First-principles data

Crystal; Symmetry; Case; Theory; Result; lab value
promethium sulfide (Pm2S); P-3m1; -; r2SCAN+rVV10; volume 28 Å³/atom; -
scandium nickel phosphide (ScNiP); P63/mmc; -; DFT-LDA; volume 14 Å³/atom; -
BiSbS2F2; P21; -; HSE06 hybrid DFT; computed least direct gap 2.25 eV; -
LaYBrCl2; C2/m; -; r2SCAN meta-GGA; net magnetic moment 0.0 μB/atom; -
sodium gold bromide (NaAuBr2); R-3m; -; DFT (PBE); formation energy -0.8 eV/atom; -
intermetallic RuRh4Ga5; C2/m; -; r2SCAN meta-GGA; energy to give off solid Ga 1.03 eV per atom; -
intermetallic Lu2Co11Zn6; R-3m; double counting: fixed, kelvin: 600; PBEsol+DMFT at 600 K with a fixed double counting; "magnetic ions' share of the states at the poorer edge of the gap by DMFT, taken as 0 if there is no gap or a wide band sets it 0.0 %; mean lasting moment of the Co atoms by DMFT 0.6 μB"; -
KBaGdWO6; F-43m; -; r2SCAN+rVV10; net magnetic moment 0.7 μB/atom; -
FeThI5Br; P1; -; r2SCAN+U+rVV10; volume 38 Å³/atom; -
cesium silver magnesium telluride (CsAgMg2Te3); P42/mmc; -; r2SCAN+rVV10; "density 4.48 g/cm³; energy above competing phases 107 meV/atom; cohesive energy 3.02 eV/atom"; -
potassium indium niobium sulfide (KIn2NbS4); I-42m; -; G₀W₀@r2SCAN, before the exciton; computed band gap by G0W0, before the exciton 2.78 eV; -
calcium magnesium selenide (Ca2MgSe3); I4/mmm; -; HSEsol; net magnetic moment 0.0 μB/atom; -
LuO(OH); Pmn21; -; HSE06 hybrid DFT; volume 10 Å³/atom; -
intermetallic Rh5Cu2Ga3; R-3m; -; r2SCAN meta-GGA; formation energy -0.5 eV/atom; -
sodium gold hafnium telluride (NaAuHfTe3); P21/m; -; r2SCAN meta-GGA; computed band gap 0.2 eV; -
cadmium manganese iodide (CdMnI4); C2/m; -; r2SCAN+rVV10; volume 35 Å³/atom; -
cesium vanadium iodide (CsVI3); P63/mmc; -; r2SCAN+U; volume 41 Å³/atom; volume = 38.72 Å³/atom (diffraction)
rhodium iridium oxide (RhIrO4); Cmm2; -; r2SCAN meta-GGA; "density 9.46 g/cm³; energy above competing phases -5 meV/atom; cohesive energy 4.96 eV/atom; states at Fermi level 0.38 per eV per atom"; -
KAg2BS3; P2/c; -; r2SCAN+rVV10; formation energy -0.6 eV/atom; -
CsH2AsO4; P21; -; r2SCAN meta-GGA; "density 3.62 g/cm³; energy above competing phases 6 meV/atom; cohesive energy 3.91 eV/atom"; CsH2AsO4 (I-42d): density = 3.53 g/cm³ (single crystal)
thallium zinc telluride (Tl4ZnTe3); Iba2; -; HSE06 hybrid DFT; computed least direct gap 0.92 eV; -
thallium gold sulfide (TlAuS); Pnma; -; HSE06 hybrid DFT; computed least direct gap 1.54 eV; -
intermetallic CePdIn; P-62m; -; DFT (PBE); formation energy -0.7 eV/atom; -
chromium manganese carbide (Cr3Mn4C3); P63mc; -; DFT (PBE); computed band gap 0.0 eV; -